{"formula": "Ge3O8Sn5", "sg": "No. 107", "xc": "PBEsol", "theoretical direct gap E_g,dir [eV]": 0.448}
{"formula": "ZrSiO4", "sg": "I41/amd", "case": "+1% biaxial strain in the (110) plane", "xc": "LDA", "theoretical direct gap E_g,dir [eV]": 4.843}
{"formula": "FeInNbRu", "sg": "No. 216", "case": "under biaxial strain of -1.5% in the (001) plane", "xc": "LAK", "theoretical direct gap E_g,dir [eV]": 0.494}
{"formula": "3R-CuO2Y", "case": "+3% biaxial (0001) strain at constant perpendicular cell length", "xc": "vdW-DF2", "theoretical direct gap E_g,dir [eV]": 2.969}
{"formula": "C12H14N4O6Zn", "sg": "No. 2", "xc": "evGW0@r²SCAN", "theoretical direct gap E_g,dir [eV]": 5.894}
{"formula": "AuF6P", "sg": "No. 15", "xc": "HSE06", "theoretical direct gap E_g,dir [eV]": 4.319}
{"formula": "CaTiF6 (calcium fluorotitanate)", "sg": "No. 225", "case": "under biaxial strain of +2% in the (001) plane", "xc": "r²SCANh", "theoretical direct gap E_g,dir [eV]": 6.422}
{"formula": "BN (boron nitride)", "sg": "No. 187", "case": "ε = +3% along [1-100], all other strain components zero", "xc": "HSE06", "theoretical direct gap E_g,dir [eV]": 5.696, "expt.": "BN (hexagonal (layered), P63/mmc): smallest direct gap 6.42 eV (film, 300 K, photocurrent excitation spectroscopy)"}
{"formula": "AlB4N5", "sg": "I-4", "case": "-3% uniaxial strain along [001]", "xc": "HSE06", "theoretical direct gap E_g,dir [eV]": 6.460, "hole effective mass m_h* harmonically averaged over directions [m₀]": 0.578, "energy relative to the unstrained structure [meV atom⁻¹]": 10.40, "axial stress under uniaxial loading (tensile positive) [GPa]": -16.23}
{"formula": "KScTe2", "sg": "No. 194", "xc": "GW (G0W0@HSE06)", "theoretical direct gap E_g,dir [eV]": 2.833}
{"formula": "MgSSeZn", "sg": "No. 160", "xc": "DSH", "theoretical direct gap E_g,dir [eV]": 3.461}
{"formula": "C18H10Cl2", "sg": "No. 2", "case": "at p = 6 GPa", "xc": "HSE06+D3(BJ)", "remark": "doubtful: the cell isn't fully relaxed", "theoretical direct gap E_g,dir [eV]": 1.388, "hole effective mass m_h* harmonically averaged over directions [m₀]": 1.598}
{"formula": "C14H16Cl2N2O6", "sg": "No. 2", "case": "under biaxial strain of -1.2% in the (100) plane", "xc": "DD-r²SCANH", "theoretical direct gap E_g,dir [eV]": 4.128}
{"formula": "SrTe3", "sg": "No. 113", "case": "at p = 2 GPa", "xc": "WC", "theoretical direct gap E_g,dir [eV]": 0.908}
{"formula": "SSn3Te2", "sg": "No. 8", "xc": "HISS", "theoretical direct gap E_g,dir [eV]": 0.598}
{"formula": "Pb4GaTaO8", "sg": "Cmmm", "xc": "HSE06", "theoretical direct gap E_g,dir [eV]": 2.694, "hole effective mass m_h* harmonically averaged over directions [m₀]": 0.506}